DFT results

calcium acetylide-I (110) (I4/mmm), 13.5 Å film; PBEsol; EA 3.77 eV
Si3GeC2 (Pm); PET-OMat-S (machine-learned potential); ΔHf 0.30 eV/atom
FeMoSi2 (P21); r2SCAN+rVV10; electronic density of states near the Fermi level (within about 0.2 eV) 0.549 states/eV per atom; spin polarization around the Fermi energy -35.11 %; maximum local spin moment 1.827 μB
MoTaS4 (P-6m2), neutral vacant molybdenum site, 24-atom cell, from the pure elements; PET-MAD-S 1.6 (machine-learned potential) (remark: doubtful: it includes the strain energy of another functional's geometry); formation energy E_f 6.49 eV
Al2PAs (R3m); PBE+D3(BJ); bulk modulus 80 GPa
orthorhombic magnesium germanium nitride (100) (Pna2_1), 13.7 Å film; PBE0@PBE; ionization potential 6.15 eV
NaAlGe (P4/nmm), neutral Na vacancy, 24-atom cell, from the pure elements; PBE; formation energy E_f 0.83 eV
ThSc3As4 (Pm-3m), neutral vacant arsenic site (next to 4 Sc and 2 Th), 32-atom cell, from the pure elements; PBEsol; formation energy E_f 3.22 eV
GaAl4 (P-1), neutral Al vacancy (next to 9 Al and 3 Ga), 35-atom cell, Al-rich; SevenNet-l3i5 (machine-learned potential); formation energy E_f 0.29 eV
rocksalt hafnium monocarbide (001) (Fm-3m), 13.8 Å film; PBEsol; average nearest-neighbour interatomic distance 2.258 Å; film thickness measured between the outermost atomic centers 11.53 Å; shortest interatomic distance 2.202 Å
alpha-nickel monosulfide (10-10) (P6_3/mmc), 6.0 Å film; MACE-MPA-0 (machine-learned potential); surface energy γ 0.53 J m-2
In3AlP3Sb (Amm2), neutral vacant aluminum site, 32-atom cell, from the pure elements; PET-OMat-S+D3(BJ) (machine-learned potential); formation energy E_f 2.92 eV
In3Ga2AlAs6 (P3m1), neutral vacant indium site (site 3 of 3), 36-atom cell; PBEsol (remark: doubtful); total magnetization of the cell 0.215 μB; maximum local spin moment 0.031 μB
B2 AlRu (Pm-3m), (110) surface, 4.2 Å film; PBEsol; work function 4.79 eV
Fe3Co (010) (Cmmm), 7.9 Å film; PBEsol; theoretical band gap 0.00 eV
Cd3HgZn2Se6 (P3m1); PBE; unit-cell edge length a 4.272 Å; cell length c 21.16 Å
Mo3WS8 (Imm2); r2SCAN+rVV10; theoretical maximum bandgap in the neighbourhood of the Fermi energy 0.993 eV; theoretical energy gap between occupied and unoccupied states 0.993 eV
B4P3N (P-43m); PET-MAD-S 1.6 (machine-learned potential); volume per atom 10.2 Å³/atom
Bi2Sb2S3Se3 (Cm); r2SCAN; theoretical band gap 0.65 eV
PtNiSi2, (010) film, about 12 Å thick (on the ordered crystal's own axes), with Pd for the outermost Pt; PBE; electronic density of states near the Fermi level (within about 0.2 eV) 0.482 states/eV per atom
InGaS3 (R32), (10-10) surface, 5.6 Å film; PBE; theoretical band gap 1.92 eV; vs measured: bulk InGaS3 (P61): band gap 2.73 eV (imaging spectroscopic ellipsometry)
WGeSi (001) (C2/m), 12.2 Å film; PBE; average nearest-neighbour interatomic distance 2.613 Å; film thickness measured between the outermost atomic centers 11.09 Å; shortest interatomic distance 2.546 Å
Mg2Cd3ZnO6 (C2/m); AM05 (remark: doubtful); hole effective mass mh* harmonically averaged over directions 0.879 mₑ
dititanium nitride (11-20) (R-3m), 7.5 Å film; PBEsol; surface energy γ 2.96 J m-2